First-principles data

We ran MACE-MPA-0 (machine-learned potential) on NbPtS4 in P2/m (remark: doubtful: it includes the strain energy of another functional's geometry) and found that its formation energy per atom is -0.53 eV/atom. When FeCoSi4 in #166 (+1.2% [1-100] uniaxial strain) is calculated with SCAN, the computed energy band gap is 0.00 eV. We ran GGA-PBEsol on rock-salt AgCl in Fm-3m and found that its low-frequency dielectric constant is 12.2. Experimentally, it has a static permittivity of 11.15 (295 K). We ran GGA-PBE on alpha-silicon nitride (-0.8% [11-20] uniaxial strain) and found that its volume per atom is 10.6 Å3/atom. As measured, unstrained Si3N4 (P31c) has a volume of 10.49 Å³/atom (diffraction).